- InN3Sc2 [Amm2], Pb_{In} (site 1 of 2), 1 in 4: GGA-PBEsol lattice constant a 4.589 Å, lattice constant b 3.750 Å, lattice constant c 19.50 Å, mean distance from the doped site to its 5 nearest neighbours 2.310 Å, change in volume per atom 2.242 %
- Ge2HfNi2Pd [P4mm]: GGA-PBEsol lattice constant a 3.730 Å, lattice constant c 6.225 Å
- LaOS [Cmce]: GGA-PBEsol lattice constant a 13.15 Å, lattice constant b 5.868 Å, lattice constant c 5.863 Å, density 5.491 g/cm³, mean distance to the nearest neighbour 2.280 Å, shortest distance between two atoms 2.103 Å; vs experimental value: a = 13.215, b = 5.943, c = 5.938 Å (diffraction, on the paper's own axes)
- hcp Al: GGA-PBEsol lattice constant a 2.840 Å, lattice constant c 4.671 Å, density 2.746 g/cm³, mean distance to the nearest neighbour 2.840 Å, shortest distance between two atoms 2.840 Å; vs experimental value: Al (phase not stated): density 2.7 g/cm³ (4.2 K, 99.7% purity)